Calculations on SrNiF6 (strontium nickel fluoride) in R-3m (at 8 GPa) with hybrid DFT (HSE06) yield an a-axis length of 6.900 Å, a lattice constant c of 6.503 Å, a mass per unit volume of 4.837 g/cm³, a mean nearest-neighbor separation of 1.853 Å, a shortest bond length from Ni to its first coordination sphere of 1.748 Å and a longest Ni bond length in the first coordination shell of 1.748 Å. In experiments on SrNiF6 (R-3m) at ambient pressure, a = 7.074, c = 6.656 Å (diffraction).
With vdW-DF-cx, we obtain for Ga3AlN3As in Pm a computed VBM–CBM gap of 0.0 eV.
Calculations on Cs4BeSb2 (cesium beryllium antimonide) in R-3m with LAK yield a CBM effective mass of 0.34 m_0.
Calculations on intermetallic Au2AgGa in I4/mmm with r2SCAN-L yield a D(E) averaged from about 0.2 eV below to about 0.2 eV above E_F of 0.353 states/eV per atom and an average Fermi velocity of 9.732 10⁵ m/s.